Compound  Space group  Case  Method  Remark  Result  measured
Co₂Mg₃  P-3m1  fixed Co₂In₃ cell  GGA-PBEsol  -  C44 12.88 GPa; highest spin moment of any atom 1.130 μB  -
Hf₅TaAg₂  P-4m2  -  HSE06 hybrid DFT  -  calculated band gap Eg 0.00 eV  -
SrPdCl6  R-3  -  r2SCAN meta-GGA  -  heat of formation -1.34 eV atom⁻¹  -
Cu₂GeS₃  Imm2  -  r2SCAN meta-GGA  doubtful: it includes the strain energy of another functional's geometry  heat of formation -0.42 eV atom⁻¹  Cu2GeS3 (Cc): formation enthalpy -214 kJ/mol (by electromotive force measurements)
hcp Ta  P6₃/mmc  -  PET-OMat-S (machine-learned potential)  -  volume 18.8 Å^3/atom  Ta (P-421m): volume 18.41 Å³/atom (diffraction)
HfZrTi₆Mn₄  I4/mmm  at 5 GPa  r2SCAN meta-GGA  doubtful: the average over energy may be far from the value at the Fermi level itself, and can even change the other way  D(E) averaged from about 0.4 eV below to about 0.4 eV above EF 1.083 states/eV per atom  -
V₄Fe₅Ge  P4/mmm  -  MS-B86bl  doubtful: it includes the strain energy of another functional's geometry  heat of formation -0.16 eV atom⁻¹  -
CoPtNi2Al4  P4mm  -  DFT-LDA  -  net magnetization 0.00 Bohr magnetons per atom  -
Ti₂MnIr₂PdAl₂  P-4m2  ε_biax = +2.4% in the (001) plane  GGA-PBEsol  -  D(E) averaged from about 0.2 eV below to about 0.2 eV above EF 0.366 states/eV per atom; mean in-plane normal stress in the tension-positive convention 5.705 GPa  -
ScCo₂Ga₄  R-3m  -  MACE-MPA-0 (machine-learned potential)  -  arithmetic mean of the Voigt and Reuss shear moduli 49.76 GPa; E_Hill 129.2 GPa; C11 189.0 GPa; C12 84.93 GPa; C13 58.23 GPa; C33 182.6 GPa  -
Sn3Pb3Se2Te4  Cm  -  r2SCAN+rVV10  -  mean distance between the lead site and the 6 closest atoms 3.188 Å  -
CrBrI₂  Ama2  -  r2SCAN meta-GGA  not the ground state  highest spin moment of any atom 3.145 μB  -
IrCo₅  P-62m  -  GGA-PBEsol  -  D(E) averaged from about 0.2 eV below to about 0.2 eV above EF 1.218 states/eV per atom; spin polarization near the Fermi level -8.64 %; highest spin moment of any atom 1.653 μB; magnetocrystalline anisotropy K per atom (K > 0 for an easy axis) 1.290 meV atom⁻¹; magnetocrystalline anisotropy energy density (positive for an easy axis) 18.73 MJ/m³; atomic orbital magnetic moment (most magnetic element) 0.094 μB  -
scheelite-type CaMoO₄  I4₁/a  -  r2SCAN meta-GGA  -  me* 2.73 m_e  -
TaMo₄Se₁₀  P1  at 4.5 GPa  rev-vdW-DF2  -  D(E) averaged from about 0.4 eV below to about 0.4 eV above EF 0.329 states/eV per atom  -
CrBiTe₂  R-3m  at 1.5 GPa  GGA-PBEsol  -  volume 27.2 Å^3/atom  -